Calculations on Bi2Te2Se (space group P21/m, monoclinic) with HSE06 yield a calculated smallest direct gap of 0.924 eV. When Bi2Te2Se (kawazulite, rhombohedral tetradymite-type, R-3m) is measured, the band gap is 0.3 eV (single crystal, 295 K, infrared reflectance with Kramers-Kronig analysis).
With HSE06, we obtain for alpha-NaFeO2-type SrHfN2 (space group R-3m, rhombohedral) a calculated smallest direct gap of 1.845 eV.
With optB88-vdW, we obtain for Zn3Sn2S3Se2 (space group R3m, rhombohedral) (under 2 GPa pressure) (remark: doubtful: it relaxed to a cell whose proportions differ from the given one's by over 8%) a calculated smallest direct gap of 0.685 eV.
With HSEsol, we obtain for Ga2TeS (space group P-3m1, trigonal) ([1-100]–[0001] shear strain: +4.5%) a calculated smallest direct gap of 1.415 eV.
Calculations on SrMg5P4 (space group P-3m1, trigonal) with HSE06 yield a calculated smallest direct gap of 2.660 eV.
Calculations on PdSe2Br6 (space group P-1, triclinic) (under 2 GPa pressure) with evGW@r²SCAN yield a calculated smallest direct gap of 2.431 eV.
With HSE12s, we obtain for AlBNP (space group P3m1, trigonal) a calculated smallest direct gap of 2.243 eV.
Calculations on reidite (ZrSiO4) ((001) in-plane biaxial strain of +1.6%) with HSE06 yield a calculated smallest direct gap of 5.968 eV, a strain energy E_s of 7.713 meV per atom and an average in-plane stress (tensile positive) of 7.736 GPa.
Calculations on β-Ga2Se3 (space group Cc) (+1.6% biaxial strain in the (001) plane) with LDA yield a calculated smallest direct gap of 0.903 eV. In the lab, unstrained Ga2Se3 (β, Cc) shows a band gap of 1.98 eV (300 K, electrical).
Calculations on Al3NAs2 (space group Imm2, orthorhombic) with HISS yield a calculated smallest direct gap of 0.876 eV.
Calculations on Y2S2Se (space group Immm, orthorhombic) (in the Sc2S2Se lattice) with HSEsol yield a calculated smallest direct gap of 2.598 eV.
With HSE06, we obtain for Mg2BeTe3 (space group Cc, monoclinic) a calculated smallest direct gap of 3.350 eV.
Calculations on SeO2 (space group Pmc21, orthorhombic) (under uniaxial strain of +3% in the [010] direction) with rVV10 (remark: doubtful: it relaxed to a cell whose proportions differ from the given one's by over 8%) yield a calculated smallest direct gap of 3.502 eV.
Calculations on Mg2Zn2S3Te (space group R3m, rhombohedral) with SCAN0 yield a calculated smallest direct gap of 2.166 eV.
Calculations on LiZn2GaS4 (space group I-42m, tetragonal) (under 5 GPa pressure) with HSE06 yield a calculated smallest direct gap of 4.032 eV.
With HSE06, we obtain for MgGeSe2 (space group P63mc) (on the lattice of MgGeS2) a calculated smallest direct gap of 2.614 eV.
Calculations on stannite Cu2HgSnSe4 (space group I-42m, tetragonal) with mBJ (remark: doubtful: the gap is so narrow that the bands may be crossed or inverted) yield a calculated smallest direct gap of 0.017 eV. When it is measured, the band gap is 0.17 eV (tetragonal).
With LDA, we obtain for B3 BeTe (under uniaxial strain of +1.5% in the [001] direction) a calculated smallest direct gap of 3.497 eV. In experiments on unstrained BeTe (F-43m), the smallest direct gap is 4.1 eV (298 K).
With ωB97X, we obtain for KSnP (space group P3m1, trigonal) a calculated smallest direct gap of 5.715 eV.
Calculations on Te2As2S (space group R-3m, rhombohedral) (under 1 GPa pressure) with LDA yield a calculated smallest direct gap of 0.364 eV.
With vdW-DF3-opt2, we obtain for RbKCl2 (space group R-3m, rhombohedral) a calculated smallest direct gap of 4.893 eV.
With HSE06, we obtain for NaMg2AlS4 (space group I-42m, tetragonal) ((100)-plane biaxial strain: +2.4%, cell clamped out of plane) a calculated smallest direct gap of 4.309 eV.
With v2-sregTM, we obtain for Ga3AlPAs3 (space group R3m) a calculated smallest direct gap of 1.312 eV.
With r²SCAN+D3(BJ), we obtain for Mo3SnS7Se (space group P3m1) (remark: doubtful: the gap is so narrow that the bands may be crossed or inverted) a calculated smallest direct gap of 0.914 eV.
With HSE06, we obtain for Mg2PbGeN4 (space group Pmn21, orthorhombic) a calculated smallest direct gap of 1.825 eV.
Calculations on Hf2ZrS6 (space group Cm, monoclinic) with r²SCAN0 yield a calculated smallest direct gap of 2.876 eV.
With r²SCAN, we obtain for Mg2OS (space group Pmmn, orthorhombic) (under 2 GPa pressure) a calculated smallest direct gap of 3.909 eV.
Calculations on Sr4AsBiO (space group I4mm, tetragonal) (in the Sr4SbBiO lattice) with HSE06 yield a calculated smallest direct gap of 1.596 eV.
Calculations on Ge3PO4F3 (space group P1, triclinic) with r²SCAN yield a calculated smallest direct gap of 4.835 eV.
Calculations on AlB2N3 (space group I-4m2) with QSGW yield a calculated smallest direct gap of 5.893 eV.
Calculations on zincblende SiGe (under uniaxial strain of +2.25% in the [110] direction) with PBE0 yield a calculated smallest direct gap of 3.038 eV.
With M06-SX, we obtain for K3AuC4N4 (space group R3c) a calculated smallest direct gap of 5.978 eV.